First-principles data

Y2ZnSi (P4/mmm) by SevenNet-0 (machine-learned potential) → modulus of rigidity (Hill average) 18.11 GPa, VRH-averaged elastic modulus E 49.96 GPa, elastic stiffness coefficient c11 91.96 GPa, elastic stiffness coefficient c12 50.56 GPa, elastic stiffness coefficient c13 62.89 GPa, elastic stiffness coefficient c33 84.26 GPa
AuGa2Sb3As6 (P3m1) by r2SCAN+D3(BJ) → E_f 0.03 eV atom⁻¹
CdI3 (C2), +2.4% biaxial strain in the (100) plane by r2SCAN+rVV10 → calculated electronic band gap 2.20 eV
LaMn2Al5 (I4/mmm) by PBEsol → volume 16.9 Å^3/atom
Cr2Hf2C3 (R3m), (10-10) biaxial strain, ε = +2% by r2SCAN → out-of-plane strain ε⊥ for the (10-10) orientation -1.609 %
gray As (R-3m), (0001) biaxial strain, ε = -1.2% by LDA → strain energy 2.992 meV/atom, half-trace of the in-plane stress tensor (compression negative) -1.903 GPa
Cs2H2Te (C2/c), (010) biaxial strain, ε = -1% by MS-PBEl → volume 38.0 Å^3/atom
xenotime-type LuPO4 by N12 → E_f -3.06 eV atom⁻¹; vs experimental value: formation enthalpy = -1956 kJ/mol (powder, 298.15 K, oxide-melt solution calorimetry)
Sc2Ge3S3Te3 (R3m) by rVV10 → volume 26.0 Å^3/atom
AlZrSc5Sn (Amm2) by MACE-MPA-0 (machine-learned potential) → modulus of rigidity (Hill average) 45.32 GPa, VRH-averaged elastic modulus E 111.2 GPa, isotropic Poisson ratio (VRH) 0.227, longitudinal sound speed in the polycrystalline material 5.434 km s⁻¹, vt (polycrystal) 3.230 km s⁻¹, Debye temperature ΘD from the average sound velocity 379.7 K
chalcopyrite AgGaS2 by PET-OMat-S (machine-learned potential) → modulus of rigidity (Hill average) 20.31 GPa, VRH-averaged elastic modulus E 54.78 GPa, elastic stiffness coefficient c11 80.32 GPa, elastic stiffness coefficient c12 53.51 GPa, elastic stiffness coefficient c13 51.29 GPa, elastic stiffness coefficient c33 71.91 GPa; vs experimental value: shear modulus = 19 GPa, Young's modulus = 52 GPa, C11 = 87.9 GPa (chalcopyrite, Brillouin scattering), C12 = 58.4 GPa (chalcopyrite, Brillouin scattering), C13 = 59.2 GPa (chalcopyrite, Brillouin scattering), C33 = 75.8 GPa (tetragonal, single crystal, 298 K)
C8H6O4S2W (P-1) by HSE06+D3 → volume 13.7 Å^3/atom; vs experimental value: volume = 13.60 Å³/atom (100 K, diffraction)
Mn8CoNi3Al4 (P-43m) by PBEsol+DMFT → maximum long-time d-shell magnetic moment in the paramagnetic phase 2.558 μ_B, maximum equal-time d-shell moment 2.985 μ_B
KYFeCl6 (P312) by WC → magnetic moment 0.44 μ_B/atom
Mg2Hg3Te5 (I-4m2) by PET-OMat-S+D3(BJ) (machine-learned potential) → E_f -0.37 eV atom⁻¹
Li2HgSiSe4 (I-42m) by vdW-DF2 → hole effective mass (harmonic mean over directions) 1.323 m_e, modulus of rigidity (Hill average) 14.49 GPa, VRH-averaged elastic modulus E 37.64 GPa, elastic stiffness coefficient c11 46.60 GPa, elastic stiffness coefficient c12 27.20 GPa
C30H20 (P-1), at 1 GPa by HSE06+D3 (remark: doubtful) → average electron effective mass 2.91 m_e
InGaN2 (Pmc21) by PET-OMAD-S (machine-learned potential) → E_f -0.29 eV atom⁻¹
SrVB4 (P6/mmm), on the lattice of SrTiB4 by SOGGA → average DOS within approximately ±0.2 eV of the Fermi level 0.405 states/eV per atom
Pb7S6Se (R-3) by mBEEF (remark: doubtful) → average electron effective mass 0.19 m_e
TiNb2WSe8 (Pmm2) by r2SCAN+D3(BJ) → ρ 6.656 g/cm³, mean NN distance 2.559 Å, unit-cell parameter a 3.422 Å, unit cell dimension b 12.88 Å, c-axis length 5.939 Å, avg. NN distance at the Ti site (6 neighbors) 2.565 Å
TaNb2As3 (Immm), at 3 GPa by r2SCAN → unit-cell parameter a 3.703 Å, unit cell dimension b 5.199 Å, c-axis length 11.15 Å, ρ 9.154 g/cm³, mean NN distance 2.570 Å, avg. NN distance at the As site (6 neighbors) 2.618 Å
V6AlGa (P-4m2), (001) biaxial strain, ε = -1% by PET-OMat-S (machine-learned potential) → volume 13.7 Å^3/atom
MnS (P42/mnm), lattice parameters set to CdS values by PBEsol+SOC → magnetic moment 2.50 μ_B/atom
Zn3InFeO6 (R3m) by PET-OMat-S (machine-learned potential) → elastic stiffness coefficient c44 46.84 GPa, isotropic Poisson ratio (VRH) 0.340, longitudinal sound speed in the polycrystalline material 6.058 km s⁻¹, vt (polycrystal) 2.982 km s⁻¹, Debye temperature ΘD from the average sound velocity 430.2 K
Y2CF2 (P-3m1) by r2SCAN → modulus of rigidity (Hill average) 75.52 GPa, VRH-averaged elastic modulus E 188.7 GPa, elastic stiffness coefficient c11 229.8 GPa, elastic stiffness coefficient c12 77.77 GPa, elastic stiffness coefficient c13 82.86 GPa
Sn4SiGe3 (R3m), uniaxial strain ∥ [0001]: +1.5% by GFN1-xTB (tight binding) → strain energy 1.327 meV/atom, stress along the uniaxial loading direction (positive for tension) 1.136 GPa
HfZr2In (P4/mmm) by PET-OMat-S (machine-learned potential) → volume 22.2 Å^3/atom
wurtzite MgO by r2SCAN → average electron effective mass 0.36 m_e
Pt4Ag3 (I4/mmm) by LDA → average DOS within approximately ±0.2 eV of the Fermi level 1.033 states/eV per atom
YLuAl2O6 (P4/mmm) by rev-vdW-DF2 → calculated minimum vertical band gap 3.233 eV
Hf3TiC2S2 (P-3m1), +1.2% biaxial strain in the (0001) plane by r2SCAN → half-trace of the in-plane stress tensor (compression negative) 4.354 GPa